1. hexagonal close-packed Zn, +3% biaxial strain in the (11-20) plane: PBEsol (remark: doubtful) length of lattice vector c 5.043 Å, shortest center-to-vertex distance in the Zn coordination polyhedron 2.569 Å, maximum distance from Zn to its first-shell neighbors 2.970 Å, perpendicular strain ε_⊥ along the (11-20) normal -0.902 %; vs experiment: unstrained Zn (hcp, P63/mmc): a = 2.66, c = 4.96 Å
2. hexagonal close-packed La, -2.25% biaxial strain in the (10-10) plane: r²SCAN length of lattice vector c 5.873 Å, mass per unit volume 6.267 g/cm³, average nearest-neighbor distance ⟨d_NN⟩ 3.664 Å, shortest center-to-vertex distance in the La coordination polyhedron 3.664 Å, maximum distance from La to its first-shell neighbors 3.842 Å, perpendicular strain ε_⊥ along the (10-10) normal 1.593 %; vs experiment: unstrained La (hexagonal close-packed, P63/mmc): density 6.17 g/cm³ (293 K)
3. tetragonal BaO2 in I4/mmm: PBEsol (remark: doubtful) length of lattice vector c 6.753 Å; vs experiment: a = 3.816, c = 6.851 Å (C11, tetragonal)
4. ordered Ga0.25Al0.75N in I-42m, -1.5% biaxial strain in the (100) plane: PBEsol length of lattice vector c 8.679 Å, mass per unit volume 4.070 g/cm³, average nearest-neighbor distance ⟨d_NN⟩ 1.891 Å, shortest center-to-vertex distance in the N coordination polyhedron 1.882 Å, maximum distance from N to its first-shell neighbors 1.944 Å, perpendicular strain ε_⊥ along the (100) normal 1.590 %
5. wurtzite SiC, -1.5% biaxial strain in the (10-10) plane: PBEsol length of lattice vector c 4.975 Å, mass per unit volume 3.296 g/cm³, average nearest-neighbor distance ⟨d_NN⟩ 1.868 Å, shortest center-to-vertex distance in the C coordination polyhedron 1.868 Å, maximum distance from C to its first-shell neighbors 1.878 Å, perpendicular strain ε_⊥ along the (10-10) normal 0.522 %; vs experiment: unstrained SiC (2H (wurtzite), P63mc): a = 3.08, c = 5.05 Å; unstrained SiC (2H wurtzite, P63mc): density 3.2 g/cm³ (single crystal, X-ray density, X-ray diffraction)
6. AlB2N3 in I-4m2, +0.5% biaxial strain in the (100) plane: PBEsol length of lattice vector c 11.98 Å, mass per unit volume 3.417 g/cm³, average nearest-neighbor distance ⟨d_NN⟩ 1.649 Å, shortest center-to-vertex distance in the B coordination polyhedron 1.608 Å, maximum distance from B to its first-shell neighbors 1.625 Å, perpendicular strain ε_⊥ along the (100) normal -0.153 %
7. 3R-CaSi2, +1.2% uniaxial strain along [11-20]: PBEsol length of lattice vector c 15.64 Å, mass per unit volume 2.420 g/cm³, average nearest-neighbor distance ⟨d_NN⟩ 2.623 Å, shortest center-to-vertex distance in the Ca coordination polyhedron 3.058 Å, maximum distance from Ca to its first-shell neighbors 3.090 Å, mean transverse strain ε_trans -0.277 %; vs experiment: unstrained CaSi2 (3-layer polytype, R-3m): a = 3.825, c = 15.882 Å (powder X-ray diffraction); unstrained CaSi2 (C12, R-3m): density 2.5 g/cm³
8. NiLiBC in P4/nmm: PBEsol (remark: doubtful) length of lattice vector c 7.497 Å
9. layered RhLiO2, +1.6% uniaxial strain along [11-20]: PBEsol length of lattice vector c 13.86 Å, mass per unit volume 6.270 g/cm³, average nearest-neighbor distance ⟨d_NN⟩ 2.072 Å, shortest center-to-vertex distance in the Rh coordination polyhedron 2.052 Å, maximum distance from Rh to its first-shell neighbors 2.058 Å, mean transverse strain ε_trans -0.520 %; vs experiment: unstrained RhLiO2 (CsCl2I type, R-3m): a = 3.02, c = 14.3 Å